In2SnO5 [Pnma, orthorhombic], Cl interstitial (Cl_i) by the study of a defect (r2SCAN, against HSE06's band edges) => defect formation energy at mid-gap under the most favorable growth conditions 3.66 eV, formation energy of interstitial Cl at mid-gap, referenced to elemental Cl 2.46 eV
calcite-type scandium borate [R-3c, rhombohedral] by derived from a search for surface states (r2SCAN) => semi-local surface gap normalised to the bulk value, E_g,surf/E_g,bulk 89 %
Hf2Zr3N4 [P-3m1, trigonal], (10-13) facet by RPBE (remark: on (10−13), next to Zr) => RPBE activation energy for CO* dissociation 0.42 eV, final-state energy E_FS for CO dissociation (adjacent fragments, RPBE) -6.12 eV
Mg4ZnSe5 [P21], (30-4) surface by r2SCAN meta-GGA => E_surf 0.5 J/m²
Ho4SnSe3 [I4/mmm], (100) surface by RPBE => N adsorption energy (RPBE) 0.04 eV
LiAgGa2S4 [I-4, tetragonal] by DD-r2SCANH with spin-orbit coupling => DD-r2SCANH minimum direct gap minus fundamental gap 0.00 eV
InAlS3 [P61, hexagonal] by HSE06 hybrid DFT => calculated band gap 3.5 eV
defect chalcopyrite cadmium indium telluride by HSE06 hybrid DFT => calculated band gap 1.7 eV; vs experiment: band gap = 1.15 eV (indirect)
Ru2VIn [Fm-3m, cubic], (311) facet by r2SCAN meta-GGA => E_surf 2.3 J/m²
NiV3O8 [P1, triclinic] by r2SCAN+U => volume per atom 11 A^3/atom
SrPt4P6 [C2/c], (110) surface by r2SCAN meta-GGA (remark: may be polar) => E_surf 1.4 J/m²
MnP-type IrSi [Pnma] by r2SCAN meta-GGA => volume per atom 14 A^3/atom; vs experiment: volume = 13.99 Å³/atom (diffraction)
CaAl2Si2-type BaMg2As2 by r2SCAN meta-GGA => formation energy -1.2 eV/atom
inverse trirutile Cr2TeO6 by r2SCAN meta-GGA => magnetization M 0.0 μB/atom
ScAg2Cd [Fm-3m, cubic], (331) facet by r2SCAN meta-GGA => E_surf 1.2 J/m²
Y4InTe3 [Cmmm, orthorhombic] by r2SCAN meta-GGA => bulk modulus 57 GPa